B2 NiMn (under uniaxial strain of +3% in the [001] direction) was studied in r2SCAN, where its cell volume per atom equals 12.5 Å^3/atom. Measurements on unstrained NiMn (Pm-3m) find a volume of 13.23 Å³/atom (diffraction).

NbRu₃Si₂ in P4/mmm was studied in PBEsol, where its cell volume per atom equals 13.3 Å^3/atom.